Na2CdS2 (P3m1) by r²SCAN -> ion-clamped dielectric constant (r²SCAN) 4.60
monoclinic Ca2Ge3O8 (#12) by r²SCAN -> ion-clamped dielectric constant (r²SCAN) 3.40
monoclinic CoSi3P3 (#4) by r²SCAN -> ion-clamped dielectric constant (r²SCAN) 16.31
monoclinic CsTeSe3 (#14) by r²SCAN -> ion-clamped dielectric constant (r²SCAN) 8.44
cubic ordered ZnTe0.75Se0.25 (#215) by r²SCAN -> ion-clamped dielectric constant (r²SCAN) 7.53
Mg2CdZnO4 (Pmn21) by r²SCAN -> ion-clamped dielectric constant (r²SCAN) 3.61
rhombohedral Ba3Lu4O9 (#146) by r²SCAN -> ion-clamped dielectric constant (r²SCAN) 4.03
MgHgSn2As4 (I-4) by r²SCAN -> ion-clamped dielectric constant (r²SCAN) 14.54
rhombohedral bismuth telluride (#166) by r²SCAN -> ion-clamped dielectric constant (r²SCAN) 22.88; vs experiment: electronic permittivity = 50 (single crystal, along c, infrared optics)
trigonal CaZn2P2 (#164) by r²SCAN -> ion-clamped dielectric constant (r²SCAN) 9.65
LaSi3N5 (P212121) by r²SCAN -> ion-clamped dielectric constant (r²SCAN) 4.98
trigonal tungsten hexaazide (#147) by r²SCAN -> ion-clamped dielectric constant (r²SCAN) 3.59
triclinic Pd4Te3Cl4 (#2) by r²SCAN -> ion-clamped dielectric constant (r²SCAN) 9.57
orthorhombic ordered CdTe0.8S0.2 (#44) by r²SCAN -> ion-clamped dielectric constant (r²SCAN) 7.22
PX-phase lead titanate by r²SCAN -> ion-clamped dielectric constant (r²SCAN) 5.23; vs experiment: PbTiO3 (P4mm): electronic permittivity = 6.25
tetragonal CuGa2AsSe2 (#119) by r²SCAN -> ion-clamped dielectric constant (r²SCAN) 11.24